{"compound": "cubic AgLi2Sb", "space_group": "Fm-3m, #225", "method": "LDA", "average volume per atom [A^3/atom]": 16, "measured": "AgLi2Sb (F-43m): volume 17.83 Å³/atom (diffraction)"}
{"compound": "orthorhombic CoLu4Sn8", "space_group": "Pmm2, #25", "system": "ε_biax = +0.5% in the (001) plane", "method": "MACE-MPA-0 (machine-learned potential)", "average volume per atom [A^3/atom]": 24}